According to r2SCAN, Ag2SiS3 (P21/c) (+3% biaxial strain in the (001) plane, other dimensions held) has an avg. NN distance r_NN of 2.258 Å, a d_min(S–first shell) of 2.102 Å and a maximum first-shell bond length around sulfur of 2.188 Å.
At the r2SCAN level, tetragonal ZrPt8 (I4/mmm) shows a formation energy from the elements of -0.55 eV per atom.
At the HSE06 level, hexagonal SnZnSSe (P6_3mc) shows a theoretical electronic band gap of 1.51 eV.
According to HSE06, NiAs-type BaO has a theoretical electronic band gap of 3.83 eV. As measured, BaO (Fm-3m) has a band gap of 3.9 eV.
At the PBEsol level, orthorhombic ordered Hf0.5Ti0.5Si2 (F222) (biaxial ε_∥ = -1.2%, (001) plane) shows a density of states N(E) averaged over approximately E_F ± 0.2 eV of 0.342 states/eV per atom and a mean in-plane normal stress in the tension-positive convention of -4.441 GPa.
At the r2SCAN level, monoclinic Y2LaScS6 (C2/m) shows a conduction-band effective mass of 0.50 m0.
According to PBEsol, hexagonal TaNiGa (P-62m) has a density of states N(E) averaged over approximately E_F ± 0.2 eV of 0.473 states/eV per atom.
At the HSE06 level, cubic Li (Im-3m) shows an atomic volume of 20.6 Å³/atom. Measurements on Li (Im-3m) find a volume of 21.63 Å³/atom (293 K, diffraction).
According to PBEsol+DMFT, Y2Mn3CrSi4 (P-4m2) has a largest long-lived d-shell local moment in the paramagnetic state of 1.914 μB and a maximum equal-time d-shell moment of 2.584 μB.
At the GAM level, monoclinic Sr2MgPb3 (Cm) (remark: doubtful: it includes the strain energy of another functional's geometry) shows a formation energy from the elements of -0.02 eV per atom.
At the r2SCAN level, beta-cristobalite SiO2 (I-42d) shows a conduction-band effective mass of 0.55 m0. Experiment gives SiO2 (amorphous) an electron mass of 0.5 m_e (film, tunnelling effective mass, thermally grown thin oxide, Fowler-Nordheim tunnelling).
At the PBEsol level, hexagonal YZn2Ga6 (P6/mmm) shows a ρ_calc of 6.542 g/cm3, an avg. NN distance r_NN of 2.669 Å, a lattice parameter a of 7.823 Å, a cell parameter along the c axis of 3.055 Å and a mean bond length between the Zn site and its 14 nearest neighbours of 3.006 Å.
According to PBEsol, orthorhombic CoNi3Cu4 (Cmm2) has a lowest optical phonon frequency at Γ (imaginary shown as negative) of 131.6 cm-1.
At the HISS level, tetragonal CoPtNiGa (P4/nmm) shows a density of states N(E) averaged over approximately E_F ± 0.2 eV of 0.207 states/eV per atom, a spin polarisation near the Fermi level of -8.15 % and a maximum atom-resolved spin moment of 1.804 μB.
At the PBEsol level, triclinic YSeO3F (P-1) shows an atomic volume of 16.0 Å³/atom.
At the PBEsol level, tetragonal Ta3WFe2 (P4/mmm) shows a density of states N(E) averaged over approximately E_F ± 0.2 eV of 0.796 states/eV per atom, a spin polarisation near the Fermi level of 30.87 % and a maximum atom-resolved spin moment of 0.924 μB.